Simulation summary

ZrGe2O6 [P-31m] / DD-r2SCANH with spin-orbit coupling / computed bandgap energy: 6.3 eV
HfSnGeS4 [Pnma] / r2SCAN+rVV10 / computed bandgap energy: 1.1 eV
trigonal GaAlSb2 [P3m1] / HSE / computed bandgap energy: 1.1 eV
Ag2SiTe3 [Cc] / HSE / computed bandgap energy: 1.0 eV
trigonal BaSr3Be4Si4 [P-3m1] / r²SCAN / computed bandgap energy: 0.0 eV
monoclinic RuSi2Se2 [P2_1/c] / HSE / computed bandgap energy: 1.4 eV
tetragonal Mg3HgTe4 [I-42m] / HSE / computed bandgap energy: 2.3 eV
monoclinic polyethylene [P2_1/m] / HSE06+D3 / computed bandgap energy: 7.8 eV
orthorhombic germanium diarsenide [Pmc2_1] / HSE / computed bandgap energy: 1.8 eV; vs expt.: GeAs2 (Pbam): band gap = 1.06 eV
CsCu2VTe4 [C2] / HSE / computed bandgap energy: 1.3 eV
cubic trifluorosulfonium tetrafluoroborate [F23] / HSE / computed bandgap energy: 7.2 eV
TlYTe4 [I4/mcm] / r²SCAN / computed bandgap energy: 0.3 eV